{"compound": "SnGe2SeTe2", "space_group": "Imm2", "system": "+2.4% biaxial strain in the (001) plane", "method": "MACE-MPA-0 (machine-learned potential)", "energy relative to the unstrained cell [meV/atom]": 7.443, "mean in-plane stress, positive in tension [GPa]": 1.720}
{"compound": "Pb2TiSnO6", "space_group": "Fm-3m", "system": "+1% uniaxial strain along [001]", "method": "DFT (PBE)", "volume [Å³/atom]": 13}
{"compound": "HfNb7C2N6", "space_group": "Pmm2", "system": "at 15 GPa", "method": "DFT (PBE)", "calculated band gap [eV]": 0.0}
{"compound": "CdHgSe2", "space_group": "P3m1", "system": "-2.4% uniaxial strain along [1-100]", "method": "HSE06 hybrid DFT", "remark": "doubtful: the gap is so narrow that the bands may be crossed or inverted", "calculated band gap [eV]": 0.1}
{"compound": "Fe3Pt2Ni5", "space_group": "C2/m", "method": "DFT (PBE)", "energy of formation [eV/atom]": -0.1}
{"compound": "GaNbC2", "space_group": "P6_3mc", "method": "DFT (PBEsol)", "remark": "doubtful: the gap is so narrow that the bands may be inverted", "hole mass (harmonic mean over directions) [m_e]": 0.704}
{"compound": "YScIn2N4", "space_group": "C2", "method": "DFT (PBE)", "volume [Å³/atom]": 13}
{"compound": "Tb2FeAlO6", "space_group": "P2_1/c", "method": "PBE+U", "lattice constant a [Å]": 5.290, "lattice constant b [Å]": 5.528, "lattice constant c [Å]": 9.249, "β of the conventional cell [°]": 124.9}
{"compound": "HfSnO4", "space_group": "Cmmm", "system": "+2% biaxial strain in the (001) plane", "method": "DFT (PBE)", "static permittivity": 19}
{"compound": "4H-SiC", "system": "+1% biaxial strain in the (0001) plane", "method": "SCAN", "hole mass (harmonic mean over directions) [m_e]": 0.580, "experiment": "unstrained SiC (4H, P63mc): hole mass 1 m_e (300 K)"}
{"compound": "Ni2Si", "space_group": "Pnma", "system": "+0.5% uniaxial strain along [001]", "method": "DFT (PBEsol)", "volume [Å³/atom]": 11, "experiment": "unstrained Ni2Si (Pnma): volume 10.92 Å³/atom (diffraction)"}
{"compound": "Pb2Si4C3Ge3", "space_group": "P3m1", "method": "rev-vdW-DF2", "energy of formation [eV/atom]": 0.5}
{"compound": "GeSi3C6", "space_group": "R3m", "system": "at 2 GPa", "method": "rev-vdW-DF2", "change in volume [%]": -1.568}
{"compound": "CdAc4HgGe2", "space_group": "R-3m", "method": "r2SCAN meta-GGA", "density [g/cm³]": 9.042, "mean distance to the nearest neighbour [Å]": 3.428, "lattice constant a [Å]": 5.620, "lattice constant c [Å]": 27.52, "mean distance from the Cd site to its 14 nearest neighbours [Å]": 3.671}
{"compound": "Ge3Si3N8", "space_group": "Pm", "system": "at 6 GPa", "method": "DFT (PBEsol)", "lattice constant a [Å]": 7.737, "lattice constant b [Å]": 2.971, "lattice constant c [Å]": 7.767, "density [g/cm³]": 4.431, "mean distance to the nearest neighbour [Å]": 1.748, "shortest distance from Ge to its first shell of neighbours [Å]": 1.798}
{"compound": "Ba2In2O5", "space_group": "Pmm2", "method": "DFT (PBEsol)", "density [g/cm³]": 6.485, "mean distance to the nearest neighbour [Å]": 2.200, "lattice constant a [Å]": 4.111, "lattice constant b [Å]": 8.577, "lattice constant c [Å]": 4.244, "shortest distance from In to another atom [Å]": 2.037}
{"compound": "PdTe2", "space_group": "P-3m1", "system": "at 3 GPa", "method": "r2SCAN meta-GGA", "volume [Å³/atom]": 24, "experiment": "PdTe2 (P-3m1) at ambient pressure: volume 23.90 Å³/atom (113 K, diffraction)"}
{"compound": "wurtzite AlN", "space_group": "P63mc", "system": "on the lattice of GaN", "method": "HSE06+D3(BJ)-ATM", "calculated smallest direct gap [eV]": 4.514, "experiment": "unstrained AlN (P63mc): band gap 6.0 eV (direct)"}
{"compound": "matlockite-type BaFBr", "space_group": "P4/nmm", "method": "GW (G0W0 from PBE)", "calculated band gap [eV]": 7.3, "experiment": "band gap 8.3 eV (excitation spectrum threshold)"}
{"compound": "Cs2SnBr6", "space_group": "Fm-3m", "system": "on the lattice of Cs2SnI6", "method": "DFT (PBE)", "remark": "doubtful", "hole mass (harmonic mean over directions) [m_e]": 2.648}
{"compound": "face-centered cubic Ti", "method": "AM05", "density of states within about 0.2 eV of the Fermi level [states/eV per atom]": 1.639, "mean Fermi velocity [10⁵ m/s]": 3.553}
{"compound": "Gd4Rh7Sb6", "space_group": "Im-3m", "method": "PBE+U", "volume [Å³/atom]": 20}
{"compound": "Sr2HfSnO6", "space_group": "C2/m", "system": "+1% biaxial strain in the (001) plane", "method": "DFT (PBE)", "energy relative to the unstrained cell [meV/atom]": 2.296, "mean in-plane stress, positive in tension [GPa]": 2.646}
{"compound": "Mg4SSeTe2", "space_group": "P3m1", "method": "r2SCAN meta-GGA", "energy of formation [eV/atom]": -1.3}